Simulation summary

Compound  Symmetry  System  measured  Theory  Remark  Result
wurtzite boron nitride  -  +1.6% isotropic strain within the (10-10) plane  unstrained BN (zincblende, F-43m): electronic permittivity 4.5  PBE+D3(BJ)  -  average electronic part of the relative permittivity 4.583
Mo4Se5Te3  Pm  -1.5% biaxial strain in the (001) plane, other dimensions held  -  PBE+D3(BJ)  doubtful  average electronic part of the relative permittivity 16.09; orientationally averaged refractive index in the long-wavelength limit 4.011
trigonal mercury(II) selenide  No. 154  -  HgSe (F-43m): electronic permittivity 12.2  DFT-r2SCAN  -  average electronic part of the relative permittivity 7.697
cubic aluminium arsenide  -  -  electronic permittivity 8.16 (sphalerite, extrapolated to high frequency)  DFT-PBE  -  average electronic part of the relative permittivity 9.588
zinc-blende ZnTe  -  -  electronic permittivity 7.28  DFT-PBEsol  doubtful  average electronic part of the relative permittivity 9.054
wurtzite gallium monophosphide  No. 186  (0001) biaxial strain, ε_∥ = +3%, ε_⊥ = 0  unstrained GaP (sphalerite, F-43m): refractive index 3.37; unstrained GaP (zincblende, F-43m): electronic permittivity 9.036  DFT-PBE  doubtful  average electronic part of the relative permittivity 10.93; orientationally averaged refractive index in the long-wavelength limit 3.306
InAlP2  P3m1  +2% biaxial strain in the (11-20) plane  InAlP2 (alloy, F-43m): refractive index 2.9251 (film, at 1735.21 nm, spectroscopic ellipsometry at 1.735 µm)  DFT-PBEsol  doubtful  average electronic part of the relative permittivity 9.557; orientationally averaged refractive index in the long-wavelength limit 3.091
monoclinic MgCdZn4O6  No. 10  -  -  DFT-PBEsol  doubtful  average electronic part of the relative permittivity 5.254; orientationally averaged refractive index in the long-wavelength limit 2.292
β-Si3N4  P63/m  started as P63  electronic permittivity 4  DFT-PBEsol  -  average electronic part of the relative permittivity 4.329
trigonal elemental selenium  No. 152  +4.5% isotropic strain within the (0001) plane  unstrained Se (P3121): electronic permittivity 6.6 (in the basal plane, crystalline, infrared)  PBE+D3(BJ)  doubtful  average electronic part of the relative permittivity 14.77
tetragonal NaAgCl2  No. 123  +2.4% isotropic strain within the (110) plane  -  DFT-PBE  -  average electronic part of the relative permittivity 3.811; orientationally averaged refractive index in the long-wavelength limit 1.952
Y2Ti2O5S2  I4/mmm  at 4 GPa  -  DFT-PBEsol  doubtful  average electronic part of the relative permittivity 6.928; orientationally averaged refractive index in the long-wavelength limit 2.632